Simulation summary

crystal	space group	case	lab value	theory	remark	result
GeV2Te4	I-4m2	on the lattice of GeSb2Te4	-	GGA-PBEsol	-	mean NN distance 2.787 Å; mean bond length between the V site and its 6 nearest neighbours 2.927 Å
LaCu2InO4	C2/m	-2% biaxial strain in the (001) plane	-	SevenNet-0 (machine-learned potential)	-	volume per atom 16.0 Å³/atom
CsMoF3	Pm-3m	-	-	r2SCAN meta-GGA	-	volume per atom 18.2 Å³/atom
Au2PdSn	Fm-3m	-	-	r2SCAN meta-GGA	-	average DOS within approximately ±0.2 eV of the Fermi level 0.429 states/eV per atom; ⟨v_F⟩ 8.082 10⁵ m/s
Na5InGe2	P21/m	+1.6% uniaxial strain along [100]	-	GGA-PBEsol	-	distance from indium to the furthest atom in its first coordination sphere 2.543 Å; mean strain normal to the load axis -0.385 %
2H-WSe2	-	-	volume = 20.15 Å³/atom (diffraction)	PET-OMAD-S+D3(BJ) (machine-learned potential)	-	volume per atom 18.8 Å³/atom
B20 RuSi	-	-	band gap = 0.26 eV (electrical transport)	r2SCAN meta-GGA	-	calculated E_g^dir 0.384 eV
SbNbO4	P21/c	-	SbNbO4 (Pna21): volume = 13.47 Å³/atom (diffraction)	GGA-PBEsol	-	volume per atom 13.6 Å³/atom
Na3LiNb4O12	C2	-0.75% biaxial strain in the (001) plane	-	HSE06@PBE	-	calculated E_g^dir 5.893 eV
BiF3	Pnma	-	-	GGA-PBEsol	-	average electron effective mass 1.18 m₀
BaSrHf2O6	P4/mmm	+1% uniaxial strain along [110]	-	rev-vdW-DF2	doubtful: the cells may differ in a second way, such as a distortion that only some of them made, so their differences needn't come from the stated change	calculated bandgap energy 3.57 eV
rock salt ScN	Fm-3m	-	volume = 10.94 Å³/atom (diffraction)	GGA-PBEsol	-	volume per atom 11.2 Å³/atom
Ga3AlN4	P-43m	+1% uniaxial strain along [111]	Ga3AlN4 (alloy, P63mc): band gap = 3.95 eV (film, 106 nm, 300 K, spectroscopic ellipsometry)	GGA-PBE	-	calculated E_g^dir 2.078 eV
AlBNP	P-6m2	-	-	HSEsol	-	calculated E_g^dir 0.759 eV
Sn2GeSiO8	Pmmm	-0.8% uniaxial strain along [100]	-	rigid-ion Morse (force field)	-	volume per atom 10.4 Å³/atom
Ge4SSe3	Pm	-	-	rev-vdW-DF2	-	theoretical density 5.061 g cm⁻³; mean NN distance 2.541 Å; length of lattice vector a 4.373 Å; b 3.842 Å; c-axis length 10.93 Å; lattice angle β of the conventional cell 90.33 °
wurtz-stannite Li2CdSnS4	-	+3% biaxial strain in the (010) plane	unstrained Li2CdSnS4 (orthorhombic, Pmn21): band gap = 3.26 eV	HSE06@PBE	-	calculated bandgap energy 2.71 eV
Hf2TiS3Se3	-	two-dimensional (2D) nanosheet, +1% biaxial strain in its plane	-	GGA-PBE	-	mean NN distance 2.530 Å; height difference Δz between the highest and lowest atoms 2.961 Å; shortest Ti–neighbor distance in the first coordination shell 2.480 Å; distance from titanium to the furthest atom in its first coordination sphere 2.594 Å
Ga3AlP4	Amm2	at 1.5 GPa	-	GFN1-xTB (tight binding)	-	volume per atom 21.8 Å³/atom
La2O2Se	P-3m1	+0.5% biaxial strain in the (10-10) plane	-	r2SCAN meta-GGA	-	calculated E_g^dir 2.850 eV
HfO2	P42/nmc	+3% biaxial strain in the (110) plane	unstrained HfO2 (phase not stated): band gap = 5.5 eV (approximate)	revPBE	-	calculated bandgap energy 4.47 eV
YGaAl2N4	P-42m	-	-	PET-OMAD-S+D3(BJ) (machine-learned potential)	-	compression modulus 169 GPa
Ge2Y2Te5	P-3m1	-1.5% uniaxial strain along [1-100], other dimensions held	-	rev-vdW-DF2	-	average electron effective mass 0.25 m₀
InGaSbI	P3m1	-	-	rev-vdW-DF2	-	theoretical density 4.912 g cm⁻³; mean NN distance 2.896 Å; length of lattice vector a 4.167 Å; c-axis length 19.48 Å; mean bond length between the I site and its 3 nearest neighbours 3.068 Å
Bi2SeTe2	-	two-dimensional (2D) nanosheet	-	GGA-PBE	-	ionization potential (IP) 5.46 eV
Ga4Al2N3As3	P3m1	-3% biaxial strain in the (0001) plane	-	DFT-LDA	-	volume per atom 15.4 Å³/atom
HfRuN2	P-6m2	-	-	GGA-PBEsol	-	volume per atom 10.7 Å³/atom
TaMoAs2I2	Cm	-	-	PBE+D3(BJ)	-	shortest Mo–neighbor distance in the first coordination shell 2.551 Å; distance from molybdenum to the furthest atom in its first coordination sphere 2.774 Å
ScBN2	Pmmn	-	-	DFT-LDA	-	average DOS within approximately ±0.2 eV of the Fermi level 0.162 states/eV per atom
W2SSe3	C2/m	+1.5% shear strain between [010] and [100]	-	GFN1-xTB (tight binding)	-	hole effective mass (harmonic mean over directions) 0.762 m₀; strain energy per atom 0.226 meV per atom; shear stress 0.260 GPa
Ti2Si2S4TeSe3	-	two-dimensional (2D) nanosheet	-	GGA-PBEsol	-	average DOS within approximately ±0.2 eV of the Fermi level 0.266 states/eV per atom
cubic SrTiO3	Pm-3m	+4.5% biaxial strain in the (001) plane, other dimensions held	-	rigid-ion Morse (force field)	-	strain energy per atom 49.67 meV per atom; avg. in-plane stress (+ = tension) 12.95 GPa